Computed values

## SnTaSi₆C₄Ge₄ (space group Amm2, no. 38)
r2SCAN results
electronic density of states near the Fermi level (within about 0.4 eV): 0.278 states/eV per atom

## Pt₃Pd₂Co₄Fe (space group Pmm2, no. 25)
r2SCAN results
electronic density of states near the Fermi level (within about 0.2 eV): 0.697 states/eV per atom
electron spin polarization in an energy window around EF: -55.69 %
highest spin moment of any atom: 3.234 μB

## Pd₃NiZr₄Sb₄ (space group Fmm2, no. 42)
rev-vdW-DF2 results
computed bandgap energy: 0.00 eV

## CuRb₅O₂Te (space group P4/mmm, no. 123), on the lattice of Cs5CuO2Te
r2SCAN results
bulk modulus B: 10 GPa

## C₃H₅N₉ (space group P1̄, no. 2), +3% biaxial strain in the (001) plane
evGW0@r²SCAN results
computed direct gap Eg,dir: 7.080 eV

## Ga₃AgCa (space group I4mm, no. 107)
PBEsol results
computed bandgap energy: 0.00 eV

## Ni₃Rh₃Mo₄ (space group P3m1, no. 156)
optPBE-vdW results
net spin moment: 0.05 μB per atom

## γ′-Ni₃Ti
PET-OMat-S (machine-learned potential) results
remark: without LO-TO splitting
top zone-centre optical mode: 271 cm-1

## ScLuH₂ClI₃ (space group P3m1, no. 156)
r2SCAN results
computed direct gap Eg,dir: 2.472 eV

## CuPt₃Ge₆ (space group R3̄m, no. 166), +3% uniaxial strain along [0001]
r2SCAN results
atomic volume: 17.7 Å³/atom

## AlInAuCuTe₄ (space group I4̄, no. 82), +0.8% biaxial strain in the (110) plane
PET-OMAD-S (machine-learned potential) results
atomic volume: 30.0 Å³/atom

## Au2Ni3B2 (space group C2/m)
PBEsol results
computed bandgap energy: 0.00 eV

## NbCrTi4Si2C8 (space group Pm)
HSE06 results
net spin moment: 0.19 μB per atom

## Al₃In₄P₅As₂ (space group R3m, no. 160), +2% uniaxial strain along [11-20]
PBEsol results
atomic volume: 24.1 Å³/atom

## Fe₅Ta₃ (space group R32, no. 155)
LAK results
remark: doubtful: it includes the strain energy of another functional's geometry
E_f: 0.21 eV per atom

## Ni₂Ru₂WNb (space group Imm2, no. 44)
TM results
electronic density of states near the Fermi level (within about 0.2 eV): 1.266 states/eV per atom

## Ta₂MgO₆ (space group Cmmm, no. 65)
PBEsol results
remark: doubtful
direction-averaged hole mass mh (harmonic mean): 0.895 m₀

## CoTi₄Zr (space group P4/mmm, no. 123)
PBEsol+SOC results
net spin moment: 0.00 μB per atom

## Ca5PdAg4 (space group P4/mmm), +0.5% uniaxial strain along [100]
r2SCAN results
atomic volume: 24.3 Å³/atom

## ZrMo2O8 (space group P-3m1), at 3 GPa
rev-vdW-DF2 results
computed bandgap energy: 3.08 eV

## HfSrBaS₄ (space group Cmmm, no. 65), +1% biaxial strain in the (001) plane
r²SCAN+SOC results
remark: doubtful
me*: 0.27 m₀

## cinnabar (HgS) (space group P3₂21, no. 154)
vdW-DF results
atomic volume: 24.2 Å³/atom
experiment: volume = 23.55 Å³/atom (diffraction)

## ZnP2 (space group R3m), +1% biaxial strain in the (11-20) plane
BEEF-vdW results
electronic density of states near the Fermi level (within about 0.2 eV): 0.359 states/eV per atom
mean Fermi velocity ⟨vF⟩: 8.609 10⁵ m/s

## CuAgSbO3 (space group Pc)
PBEsol results
E_f: -0.78 eV per atom